## NbBeB in P63/mmc
DFT (r2SCAN) results
phonon-limited resistivity at 300 K along the most conductive direction (r2SCAN): 11.62 uOhm cm
resistivity ratio of the least conductive to the most conductive direction at the r2SCAN level: 1.00
phonon contribution to the electrical resistivity at 77 K (Ziman formula): 0.79 uOhm cm
r2SCAN relative temperature coefficient of the electron-phonon resistivity, d(ln ρ)/dT, at 300 K: 0.482 % per K
r2SCAN Drude scattering time τ at 300 K: 49.1 fs
r2SCAN plasma frequency: 2.93 eV

## Dy2Pd2Pb in P4/mbm
DFT (r2SCAN) results
phonon-limited resistivity at 300 K along the most conductive direction (r2SCAN): 19.39 uOhm cm
resistivity ratio of the least conductive to the most conductive direction at the r2SCAN level: 1.77
electrical resistivity due to phonon scattering at 77 K, calculated with Ziman's formula and the r2SCAN functional: 5.97 uOhm cm
r2SCAN relative temperature coefficient of the electron-phonon resistivity, d(ln ρ)/dT, at 300 K: 0.341 % per K
Drude scattering time τ at 300 K: 9.4 fs
r2SCAN plasma frequency: 4.37 eV

## Pd6Ca2B in Fm-3m, no. 225
DFT (r2SCAN) results
phonon-limited resistivity at 300 K along the most conductive direction (r2SCAN): 7.92 uOhm cm
resistivity ratio of the least conductive to the most conductive direction at the r2SCAN level: 1.00
electrical resistivity due to phonon scattering at 77 K, calculated with Ziman's formula and the r2SCAN functional: 1.20 uOhm cm
r2SCAN relative temperature coefficient of the electron-phonon resistivity, d(ln ρ)/dT, at 300 K: 0.389 % per K
r2SCAN Drude scattering time τ at 300 K: 37.6 fs
r2SCAN plasma frequency: 4.05 eV

## LaC6O in P-3m1, no. 164
DFT (r2SCAN) results
phonon-limited resistivity at 300 K along the most conductive direction (r2SCAN): 46.85 uOhm cm
resistivity ratio of the least conductive to the most conductive direction at the r2SCAN level: 46.20
phonon contribution to the electrical resistivity at 77 K (Ziman formula): 14.48 uOhm cm
r2SCAN relative temperature coefficient of the electron-phonon resistivity, d(ln ρ)/dT, at 300 K: 0.353 % per K
r2SCAN Drude scattering time τ at 300 K: 4.5 fs
r2SCAN plasma frequency: 3.94 eV

## Sc8Bi7Se in Fm-3m
DFT (r2SCAN) results
phonon-limited resistivity at 300 K along the most conductive direction (r2SCAN): 27.97 uOhm cm
resistivity ratio of the least conductive to the most conductive direction at the r2SCAN level: 1.00
phonon contribution to the electrical resistivity at 77 K (Ziman formula): 4.25 uOhm cm
r2SCAN relative temperature coefficient of the electron-phonon resistivity, d(ln ρ)/dT, at 300 K: 0.363 % per K
r2SCAN Drude scattering time τ at 300 K: 22.7 fs
r2SCAN plasma frequency: 2.78 eV

## Mo7Si in Pm-3, no. 200
DFT (r2SCAN) results
phonon-limited resistivity at 300 K along the most conductive direction (r2SCAN): 46.61 uOhm cm
resistivity ratio of the least conductive to the most conductive direction at the r2SCAN level: 1.00
electrical resistivity due to phonon scattering at 77 K, calculated with Ziman's formula and the r2SCAN functional: 5.87 uOhm cm
r2SCAN relative temperature coefficient of the electron-phonon resistivity, d(ln ρ)/dT, at 300 K: 0.374 % per K
r2SCAN Drude scattering time τ at 300 K: 6.0 fs
r2SCAN plasma frequency: 4.18 eV

## Ni2CaAs2 in I4/mmm, no. 139
DFT (r2SCAN) results
phonon-limited resistivity at 300 K along the most conductive direction (r2SCAN): 17.42 uOhm cm
resistivity ratio of the least conductive to the most conductive direction at the r2SCAN level: 1.89
electrical resistivity due to phonon scattering at 77 K, calculated with Ziman's formula and the r2SCAN functional: 5.00 uOhm cm
r2SCAN relative temperature coefficient of the electron-phonon resistivity, d(ln ρ)/dT, at 300 K: 0.350 % per K
r2SCAN Drude scattering time τ at 300 K: 8.2 fs
r2SCAN plasma frequency: 4.85 eV
observed: plasma energy 4.34 eV (single crystal, in the basal plane, 300 K, ab-plane reflectance)

## Zn4Cu9Ba in I4/mcm, no. 140
DFT (r2SCAN) results
phonon-limited resistivity at 300 K along the most conductive direction (r2SCAN): 12.01 uOhm cm
resistivity ratio of the least conductive to the most conductive direction at the r2SCAN level: 1.27
electrical resistivity due to phonon scattering at 77 K, calculated with Ziman's formula and the r2SCAN functional: 2.53 uOhm cm
r2SCAN relative temperature coefficient of the electron-phonon resistivity, d(ln ρ)/dT, at 300 K: 0.353 % per K
r2SCAN Drude scattering time τ at 300 K: 12.4 fs
r2SCAN plasma frequency: 5.31 eV

## ordered Cs0.5K3.5Br in R-3m, no. 166
DFT (r2SCAN) results
phonon-limited resistivity at 300 K along the most conductive direction (r2SCAN): 6.85 uOhm cm
resistivity ratio of the least conductive to the most conductive direction at the r2SCAN level: 130.22
electrical resistivity due to phonon scattering at 77 K, calculated with Ziman's formula and the r2SCAN functional: 2.41 uOhm cm
r2SCAN relative temperature coefficient of the electron-phonon resistivity, d(ln ρ)/dT, at 300 K: 0.338 % per K
r2SCAN Drude scattering time τ at 300 K: 55.1 fs
r2SCAN plasma frequency: 2.94 eV

## Pt3CaSi in P4mm, no. 99
DFT (r2SCAN) results
phonon-limited resistivity at 300 K along the most conductive direction (r2SCAN): 6.52 uOhm cm
resistivity ratio of the least conductive to the most conductive direction at the r2SCAN level: 1.37
electrical resistivity due to phonon scattering at 77 K, calculated with Ziman's formula and the r2SCAN functional: 1.43 uOhm cm
r2SCAN relative temperature coefficient of the electron-phonon resistivity, d(ln ρ)/dT, at 300 K: 0.363 % per K
Drude scattering time τ at 300 K: 33.1 fs
r2SCAN plasma frequency: 4.31 eV

## NdNa3As in P4/nmm, no. 129
DFT (r2SCAN) results
phonon-limited resistivity at 300 K along the most conductive direction (r2SCAN): 17.92 uOhm cm
resistivity ratio of the least conductive to the most conductive direction at the r2SCAN level: 3.83
electrical resistivity due to phonon scattering at 77 K, calculated with Ziman's formula and the r2SCAN functional: 4.83 uOhm cm
r2SCAN relative temperature coefficient of the electron-phonon resistivity, d(ln ρ)/dT, at 300 K: 0.346 % per K
Drude scattering time τ at 300 K: 20.4 fs
r2SCAN plasma frequency: 3.18 eV

## CaC6 in P6/mmm, no. 191
DFT (r2SCAN) results
phonon-limited resistivity at 300 K along the most conductive direction (r2SCAN): 17.91 uOhm cm
resistivity ratio of the least conductive to the most conductive direction at the r2SCAN level: 5.03
electrical resistivity due to phonon scattering at 77 K, calculated with Ziman's formula and the r2SCAN functional: 3.59 uOhm cm
r2SCAN relative temperature coefficient of the electron-phonon resistivity, d(ln ρ)/dT, at 300 K: 0.421 % per K
r2SCAN Drude scattering time τ at 300 K: 5.3 fs
r2SCAN plasma frequency: 6.13 eV